{"compound": "Ag2GeO3", "space_group": "Cmc21", "system": "(100) surface, 9.7 Å film", "measured": "bulk Ag2GeO3 (phase not stated): band gap = 1.8 eV", "method": "MS-PBEl", "calculated band gap [eV]": 0.80}
{"compound": "Zr3NbBi", "space_group": "C2/m", "method": "DFT-HSE06", "calculated band gap [eV]": 0.00}
{"compound": "Sn₃Mg₂Se₂Te₃", "space_group": "Immm", "method": "DFT-PBEsol", "calculated band gap [eV]": 0.22}
{"compound": "calcium gold antimonide (Ca₂Au₆Sb)", "space_group": "P3̄m1", "system": "(101̄0) surface, 16.5 Å thick film", "method": "HISS", "calculated band gap [eV]": 0.00}
{"compound": "calcium hafnium vanadium oxide (CaHfV₂O₈)", "space_group": "I4̄m2", "system": "(1 0 0) surface, 3.5 Å thick film", "method": "DFT-HSE06", "calculated band gap [eV]": 4.37}
{"compound": "MgCu5", "space_group": "R32", "system": "(10-10) surface, 6.5 Å film", "method": "BEEF-vdW", "calculated band gap [eV]": 0.00}
{"compound": "ZrTiFe₂ intermetallic", "space_group": "P4/mmm", "method": "HSE12s", "calculated band gap [eV]": 0.00}
{"compound": "ReFeP", "system": "(010) film, about 8 Å thick", "method": "DFT-PBEsol", "calculated band gap [eV]": 0.00}
{"compound": "VMo11", "space_group": "Immm", "system": "(001) surface, 19.8 Å film", "method": "DFT-HSE06", "calculated band gap [eV]": 0.00}
{"compound": "Mg4SeSTe2", "space_group": "I-4", "method": "DFT (LDA)", "calculated band gap [eV]": 2.35}
{"compound": "In₂Ga₄As₃Sb₃", "space_group": "P31m", "system": "(101̄0) surface, 6.4 Å thick film", "method": "DFT-HSE06", "calculated band gap [eV]": 1.17}
{"compound": "palladium tin telluride (PdSnTe₄)", "space_group": "P2₁/c", "method": "MS-B86bl", "calculated band gap [eV]": 0.00}
{"compound": "CuC4NH3I", "space_group": "P-1", "system": "sheet, 1 layer", "measured": "bulk CuC4NH3I (P-1): band gap = 2.28 eV (powder, diffuse reflectance)", "method": "HSE06+D3", "calculated band gap [eV]": 1.78}
{"compound": "CaMg₃ intermetallic", "space_group": "P6₃/mmc", "system": "(101̄1) surface, 11.8 Å thick film", "method": "MS-PBEl", "calculated band gap [eV]": 0.00}
{"compound": "Ba₂SO₅", "space_group": "C2", "method": "DFT (LDA)", "calculated band gap [eV]": 1.65}
{"compound": "potassium palladium telluride (K₂PdTe₂)", "space_group": "Immm", "system": "(1 0 0) surface, 6.0 Å thick film", "method": "TASK", "calculated band gap [eV]": 0.00}
{"compound": "CrIr₅ intermetallic", "space_group": "P6̄2m", "system": "(101̄0) surface, 8.1 Å thick film", "method": "DFT-HSE06", "calculated band gap [eV]": 0.00}
{"compound": "magnesium manganese iodide (Mg₂MnI₆)", "space_group": "P3̄1m", "system": "nanosheet, 2 monolayers", "method": "DFT-HSE06", "calculated band gap [eV]": 3.89}
{"compound": "cesium strontium tin sulfide (Cs₂SrSn₂S₄)", "space_group": "C2/m", "method": "r²SCANh", "calculated band gap [eV]": 1.54}
{"compound": "AlBiSe", "space_group": "P21/m", "system": "sheet, 2 layers", "method": "r²SCAN+D3(BJ)", "calculated band gap [eV]": 1.03}
{"compound": "FePdAl₂ intermetallic", "space_group": "P4/mmm", "system": "(1 1 0) surface, 4.1 Å thick film", "method": "AM05", "calculated band gap [eV]": 0.00}
{"compound": "Ag2GeS3", "space_group": "Imm2", "measured": "Ag2GeS3 (Cmc21): band gap = 2.04 eV (powder, UV-vis diffuse reflectance)", "method": "DFT-HSE06", "calculated band gap [eV]": 0.92}
{"compound": "magnesium carbide (MgC₂)", "space_group": "P4₂/mnm", "system": "(1 0 0) surface, 15.7 Å thick film", "method": "DFT (LDA)", "calculated band gap [eV]": 1.81}
{"compound": "titanium ruthenium boride (Ti₂Ru₆B)", "space_group": "Fm3̄m", "method": "PBEsol+DMFT", "calculated band gap [eV]": 0.00}